PBE0 predicts that CdHgZn2Se3Te in P1 has a mean atomic volume of 27.3 Å3/atom.
MS2 gives CaAl2S4 in P-42m a mean atomic volume of 24.9 Å3/atom.
mBEEF predicts that Cs2NaFeCl6 double perovskite in Fm-3m has a mean atomic volume of 28.7 Å3/atom. As measured, it has a volume of 27.64 Å³/atom (300 K, diffraction).
LDA predicts that AlP (aluminum monophosphide) in P4_2/mnm has a mean atomic volume of 21.0 Å3/atom.
HSE gives InAl3As3N in Pm a mean atomic volume of 20.2 Å3/atom.
HISS predicts that SrNb2Au2 in I4/mmm has a mean atomic volume of 22.1 Å3/atom.
LAK predicts that NbMo2SiC4 in P3m1 has a mean atomic volume of 12.6 Å3/atom.
GGA-PBEsol gives K2CdBr2Cl2 in C2/m ((001)-plane biaxial strain: -1.5%) a mean atomic volume of 29.4 Å3/atom.
r²SCAN+rVV10 gives Al4HfZrN4 in P2/m a mean atomic volume of 11.4 Å3/atom.
HSEsol predicts that BaCd2S3 in Immm has a mean atomic volume of 23.5 Å3/atom.
Stillinger-Weber (force field) predicts that ZnTe (zinc telluride) in F-43m (-1.2% axial strain in the [110] direction) has a mean atomic volume of 28.3 Å3/atom. As measured, unstrained ZnTe (F-43m) has a volume of 28.22 Å³/atom (diffraction).
LC-ωPBE predicts that ScNbSe4 in C2/m has a mean atomic volume of 27.7 Å3/atom.
r²SCAN+SOC gives TaNb2Mo2Rh in I4mm a mean atomic volume of 16.5 Å3/atom.
GGA-PBEsol gives BaTl2As2 in R-3m a mean atomic volume of 31.1 Å3/atom.
GGA-PBEsol predicts that Rb4SnPbAs4 in I222 has a mean atomic volume of 36.6 Å3/atom.
HSE gives ScCu4In in F-43m (+2.4% uniaxial strain along [001]) a mean atomic volume of 14.9 Å3/atom.
MACE-MPA-0 (machine-learned potential) gives D022 niobium trialuminide ((110)-plane biaxial strain: -1.6%) a mean atomic volume of 15.0 Å3/atom.
rVV10+SOC gives Zr3S2Se4 in P-3m1 ((0001)-plane biaxial strain: -1%) a mean atomic volume of 24.7 Å3/atom.
WC gives Ba3SrGe2S8 in Pm a mean atomic volume of 26.4 Å3/atom.
r²SCAN gives SrCaRh4Sn4 in Cmmm (+1.5% uniaxial strain along [001]) a mean atomic volume of 22.3 Å3/atom.
rVV10 gives Y2OS2 in Cmc2_1 a mean atomic volume of 19.9 Å3/atom. In experiments on Y2OS2 (P21/c), the volume is 19.20 Å³/atom (293 K, diffraction).
MACE-MPA-0 (machine-learned potential) gives BaPdSiGe2 in I4mm ((100)-plane biaxial strain: +3%) a mean atomic volume of 22.4 Å3/atom.
r²SCAN gives BaAu3Ge in I4mm a mean atomic volume of 23.5 Å3/atom.
HSEsol gives Na2WOCl5 in I4mm a mean atomic volume of 25.1 Å3/atom.
PET-OMat-S+D3(BJ) (machine-learned potential) gives ordered Mg0.5Zn0.5O in P-6m2 a mean atomic volume of 11.3 Å3/atom.
LDA predicts that L12 TiPt3 in Pm-3m has a mean atomic volume of 14.5 Å3/atom. When TiPt3 (Pm-3m) is measured, the volume is 14.80 Å³/atom (diffraction).
r²SCAN+SOC gives Ta2AlC in Cm a mean atomic volume of 14.3 Å3/atom.
PET-OMAD-S (machine-learned potential) gives Ba3Si5 in P-62m a mean atomic volume of 27.6 Å3/atom.
r²SCAN predicts that GeSi5C6 in P3m1 has a mean atomic volume of 10.6 Å3/atom.
PET-OMAD-S (machine-learned potential) predicts that SrMg2Sb2 in I4/mmm has a mean atomic volume of 28.3 Å3/atom. Experiment gives SrMg2Sb2 (P-3m1) a volume of 29.96 Å³/atom (diffraction).
r²SCAN predicts that YAgSe2 in P3m1 has a mean atomic volume of 26.4 Å3/atom.
SOGGA predicts that CoNi4 in Immm has a mean atomic volume of 10.3 Å3/atom.